First-principles data

Q: What does the study of a defect (r2SCAN, against HSE06's band edges) give for a sodium interstitial (Na_i) in Zn2GaO2N (Cmc2_1, #36)?
A: The ΔHf of the defect at EF = E_VBM + Eg/2 in its most favorable growth limit is 1.91 eV and the midgap interstitial formation energy E_form relative to the elemental phase is 0.64 eV.

Task: estimate the a fit to the RPA's screening (on r2SCAN's bands) result for sodium yttrium pyrophosphate (P2_1/m, #11).
Answer: screening parameter 1.34 Å⁻¹

Task: estimate the r2SCAN, against HSE06's band edges result for an oxygen vacancy (V_O) in Rb3TlO3 (P2_1/c, #14).
Answer: O vacancy donor level below the CBM 1.34 eV and energy separation between the deepest defect level and the nearest band edge 1.34 eV

Task: estimate the DFT (LDA) result for Ag3AuGa (Pnma, #62) (compare: mixture).
Answer: volume in the local-density approximation 15.98 Å³ per atom and energy of formation ΔEf (DFT-LDA) -0.071 eV atom⁻¹

Q: What does r2SCAN, against HSE06's band edges give for a nitrogen interstitial (N_i) in ordered CdSe0.75S0.25 (Pmn2_1, #31)?
A: The donor level below the CBM is 0.56 eV and the energy separation between the deepest defect level and the nearest band edge is 0.56 eV.

Q: What does DFT-r2SCAN give for Ca12MnV7O32 (P1, #1)?
A: The shear modulus is 40 GPa and the E-modulus is 106 GPa.

Task: estimate the r2SCAN+rVV10 result for KInO2 (R-3m).
Answer: total magnetic moment per atom 0.00 μB/atom

Task: estimate the r2SCAN, at 300 K with vibrations result for YMgGa (P-62m, #189).
Answer: V(300 K) from r2SCAN with phonon contributions 22.78 Å³ per atom
In the lab, it shows a volume of 22.47 Å³/atom (293 K, diffraction).

Task: estimate the DFT-HSE06 result for barium calcium tungstate (I4/m, #87).
Answer: V/N 14.8 Å³ per atom
When it is measured, the volume is 14.81 Å³/atom (diffraction).

Task: estimate the r2SCAN+rVV10 result for defect chalcopyrite HgGa2Se4 (I-4).
Answer: ΔHf -0.59 eV atom⁻¹

Q: What does the study of a defect (r2SCAN, against HSE06's band edges) give for interstitial Cu in AgZn3InS5 (P1)?
A: The ΔHf of the defect at EF = E_VBM + Eg/2 in its most favorable growth limit is 1.09 eV and the midgap interstitial formation energy E_form relative to the elemental phase is 0.83 eV.

Task: estimate the DFT-r2SCAN result for a sulfur interstitial (S_i) in Ta2NbC2 (C2/c, #15).
Answer: binding energy of a single interstitial S atom -0.17 eV, relaxation volume of one S interstitial 13.2 Å3 and total magnetic moment of the cell with one extra S atom relative to the pristine cell 0.00 μ_B